First-principles data

SrC2O2N2 [R3c]
functional: r²SCANh
V/N: 12.2 Å3/atom
measured: volume = 12.28 Å³/atom (diffraction)

InGa5Hf9N9S3Cl3 [P-3]
functional: r²SCAN+rVV10
V/N: 16.8 Å3/atom

DyGa [Cmcm]
functional: r²SCAN
V/N: 23.6 Å3/atom
measured: volume = 24.02 Å³/atom (diffraction)

TlPbMn2SeBr5 [P21/m]
functional: r²SCAN+U+rVV10
V/N: 27.7 Å3/atom